BaNiO3 (barium nickelate) [P63mc], +1.5% [11-20] uniaxial strain
functional: PBEsol
lowest optical phonon at the zone centre (negative if imaginary): 42.21 cm⁻¹

C40 vanadium disilicide [P6222], (11-20) biaxial strain, ε = +2%
functional: HISS
remark: without LO-TO splitting
top optical phonon: 443 cm-1

AlCl2I [C2/m], using the GaCl2I cell parameters
functional: r2SCAN+D3(BJ)
mean distance to the nearest neighbour: 2.227 Å
mean distance from the Al site to its 4 nearest neighbours: 2.273 Å

BaS3 (barium trisulfide) [Aea2], +2.4% [010] uniaxial strain
functional: r²SCAN
volume: 29 Å³/atom
observed: unstrained BaS3 (P21212): volume = 24.16 Å³/atom (diffraction)

Ru2Pt3Ag [P4/mmm]
functional: HSE06
elastic constant C33: 311.6 GPa
elastic constant C44: 93.85 GPa
Poisson's ratio (Hill average): 0.303
longitudinal speed of sound in a polycrystal: 4.760 km/s
transverse speed of sound in a polycrystal: 2.530 km/s
elastic Debye temperature: 342.6 K

Ba3Se2Te [P-3m1]
functional: PET-OMAD-S (machine-learned potential)
volume: 37 Å³/atom

Ge3SeS5 [P3m1], using the Pt3SeS5 cell parameters
functional: rVV10
lowest optical phonon at the zone centre (negative if imaginary): 36.88 cm⁻¹

RuIn3 [P42/mnm], +2% biaxial strain in (110), no Poisson relaxation
functional: r²SCAN
remark: without LO-TO splitting
top optical phonon: 238 cm-1

Hg2ZnSe2Te [I-4m2]
functional: HSE06
volume: 29 Å³/atom

LuZrGe [P4/nmm]
functional: r²SCAN
density of states within about 0.2 eV of the Fermi level: 0.523 states/eV per atom
Drude plasma energy (mean over directions): 3.032 eV
Drude plasma energy (in the basal plane): 3.472 eV
Drude plasma energy (along c): 1.862 eV
resistivity times mean free path, ρλ (mean over directions): 21.97 10⁻¹⁶ Ω m²
resistivity times mean free path, ρλ (in the basal plane): 17.33 10⁻¹⁶ Ω m²

Ti3Rh [Fm-3m]
functional: MS0
remark: not the ground state
volume: 16 Å³/atom

KNa2POS3 [Cm], (001) biaxial strain, ε = +3%
functional: r²SCAN
static permittivity: 8

SrO2 [Cmcm]
functional: r²SCAN
calculated band gap: 3.0 eV

Ag2BiGaSe4 [I-4]
functional: r²SCAN
hole mass (harmonic mean over directions): 0.614 m_e

8H-zinc sulfide, (10-10) biaxial strain, ε = -2.4%
functional: r²SCAN
remark: without LO-TO splitting
top optical phonon: 356 cm-1
observed: unstrained ZnS (F-43m): highest zone-centre phonon = 277.5 cm⁻¹ (16 K, Raman scattering)

Cu2Bi2O2SSe [P4mm]
functional: rVV10
volume: 18 Å³/atom

Sr2CP2BrI [Cm]
functional: LDA
mean electron mass: 1.56 m_e

coesite (silica)
functional: r²SCAN
volume: 11 Å³/atom
observed: volume = 11.39 Å³/atom (diffraction)

Hg2Tl4Cl3F [C222]
functional: PBEsol
hole mass (harmonic mean over directions): 1.645 m_e
highest zone-centre vibration of the computed cell: 198.3 cm⁻¹

TaB [Cmcm], +0.8% biaxial strain in the (001) plane
functional: WC
density of states within about 0.2 eV of the Fermi level: 0.222 states/eV per atom
mean Fermi velocity: 6.395 10⁵ m/s

Ta4CoSi [I422], +0.8% [110] uniaxial strain
functional: HSE06
volume: 16 Å³/atom

Cu2AgZn [P4/mmm]
functional: PBEsol
density of states within about 0.2 eV of the Fermi level: 0.279 states/eV per atom
mean Fermi velocity: 10.43 10⁵ m/s
Drude plasma energy (mean over directions): 8.740 eV
Drude plasma energy (along c): 8.341 eV
resistivity times mean free path, ρλ (along c): 8.652 10⁻¹⁶ Ω m²

AgAlSnS4 [I-4]
functional: r2SCAN+SOC
energy of formation: -0.7 eV/atom

CrS (chromium(II) sulfide) [P63/mmc]
functional: LDA
remark: not the ground state; doubtful: it relaxed to a cell whose proportions differ from the given one's by over 8%
net moment: 0.0 μB/atom

BaLuO6Br [P312], pressurized to 3 GPa
functional: r2SCAN+D3(BJ)-ATM
calculated band gap: 1.7 eV

WSe3 (tungsten triselenide) [Im-3]
functional: AM05
remark: doubtful: it includes the strain energy of another functional's geometry
energy of formation: -0.2 eV/atom

SrZn3Ag2 [P6/mmm]
functional: SevenNet-0 (machine-learned potential)
volume: 21 Å³/atom

ScInN2 [R-3m], pressurized to 3 GPa
functional: DD-RSH-CAM
calculated band gap: 3.3 eV

CaAgSbO4 [I-4], on the lattice of CaAgAsO4
functional: PBEsol
remark: doubtful
static permittivity: 10

Ni3SbSn2 [P6/mmm]
functional: PBEsol
energy of formation: -0.2 eV/atom

Sc2InN3 [P-3m1], at 4 GPa
functional: GW (G₀W₀@PBE)
calculated smallest direct gap: 3.095 eV

NiCu3Mg2 [P-3m1]
functional: r²SCAN
volume: 14 Å³/atom